Ga2CrSe4 in I-4 was studied in PBE, where its atomic volume equals 26.1 Å³ per atom.
Within r²SCAN+rVV10, CsCl-type CsBr in Pm-3m is found to have an atomic volume of 38.7 Å³ per atom.
Within PBEsol, Ba2CrF6 in P-1 is found to have an atomic volume of 15.3 Å³ per atom.
Co2(AsO4)F in I41/amd was studied in r²SCAN+U, where its atomic volume equals 12.3 Å³ per atom.
Within PBE, Li4Cu2Te3 in I4/mmm is found to have an atomic volume of 21.5 Å³ per atom.
Within r²SCAN, Co2HfSi in Fm-3m is found to have an atomic volume of 13.0 Å³ per atom.
SiO2 in I-4m2 was studied in r²SCAN, where its atomic volume equals 15.9 Å³ per atom. Measurements on SiO2 (P3121) find a volume of 12.56 Å³/atom (diffraction).
Within r²SCAN, orthorhombic MnNiGe is found to have an atomic volume of 13.2 Å³ per atom.
TlCa2SbTe4 in R3m was studied in r²SCAN, where its atomic volume equals 34.0 Å³ per atom.
LiMoF4 in P2/c was studied in r²SCAN, where its atomic volume equals 10.8 Å³ per atom.
Within r²SCAN+D4, La(OH)3·H2O in Pmn21 is found to have an atomic volume of 8.8 Å³ per atom.
Within r²SCAN, Na6HgO3 in R-3m is found to have an atomic volume of 16.3 Å³ per atom.
Within PBE, CsKSe in Imma is found to have an atomic volume of 61.9 Å³ per atom.
Within HSEsol, CsTlIn2Te4 in I422 is found to have an atomic volume of 35.0 Å³ per atom.
Within r²SCAN, α-Na2PtO3 is found to have an atomic volume of 11.2 Å³ per atom. Measurements on it find a volume of 11.23 Å³/atom (diffraction).
TlCu(SO4)2 in P-3 was studied in r²SCAN, where its atomic volume equals 13.6 Å³ per atom.